DFT results

crystal  symmetry  case  functional  remark  result  experiment
orthorhombic Hf₁₁Au₆N₆  Pmmn, No. 59  -  r2SCAN  with spin-orbit coupling  formation energy with respect to competing phases 42 meV atom⁻¹  -
rhombohedral Eu₃Pt₂  R3̄, No. 148  (101̄1) facet  RPBE  -  E_ad of N using RPBE -0.05 eV  -
Sr3CuO2(O2)2  P21/c  (100) surface  r²SCAN+U+rVV10  -  E_surf 0.62 J/m²  -
orthorhombic CaSc₄O₆  Cmcm, No. 63  (130) facet  r2SCAN  -  E_surf 1.07 J/m²  -
Cd4GeSi3SbAs7  P1  (110) surface, against: TiO2  band alignment (HSE06, as a correction to r²SCAN+rVV10)  -  HSE06 electron injection barrier from rutile TiO₂ at the most stable facet 0.80 eV; hole barrier Φ_h from rutile TiO₂ at the HSE06 level -3.13 eV; limiting carrier injection barrier from rutile TiO₂ (HSE06) -3.13 eV  -
CsLiTe  P4/nmm  -  HSE06  -  computed E_g^dir 3.08 eV; computed band gap in the presence of spin-orbit coupling 2.74 eV  -
rock-salt MgSe  Fm3̄m, No. 225  -  HSE06  -  computed E_g^dir 3.55 eV  MgSe (zinc blende, F-43m): band gap 4.05 eV (300 K)
CdZn3Sb2N6  P21  (001) surface  the study of adsorption in HSE06+D4 (starting from r²SCAN+rVV10's structures)  -  E_ads(O) from HSE06+D4 2.30 eV; E_ads(S) from HSE06+D4 -0.28 eV; ΔE_O* − ΔE_S* at the HSE06-D4 level 2.57 eV  -
Al3VO6  R32  (11-23) surface  r²SCAN+U  may be polar  E_surf 1.94 J/m²  -
calcite-type GaBO₃  R3̄c, No. 167  -  r2SCAN  -  shear modulus 117 GPa; elastic modulus 297 GPa  -
orthorhombic ordered In₀.₅Ga₀.₅N  Pmc2₁, No. 26  -  HSE06  -  computed E_g^dir 1.59 eV  In0.5Ga0.5N (alloy, wurtzite, P63mc): band gap 1.75 eV (film, 295 K, optical absorption)
Hf3Ta2Si3N  P63/mcm  (11-22) surface  r2SCAN  -  E_surf 2.26 J/m²  -
tetragonal UAu₂Al₂  P4/nmm, No. 129  (112) facet  r2SCAN  on (112), with the saddle 0.13 eV below the gas  r2SCAN NH₃(g) dissociative chemisorption barrier 0.00 eV  -
CsAlTiO4  Pna21  -  r2SCAN  -  net magnetic moment μ 0.00 Bohr magnetons per atom  -
CaAu(BF4)F6  P3  -  optB88-vdW  -  computed energy gap 2.15 eV  -
orthorhombic Cs₂O  Pnnm, No. 58  -  r2SCAN  -  atomic volume 32.8 Å3/atom  Cs2O (R-3m): volume 33.10 Å³/atom (diffraction)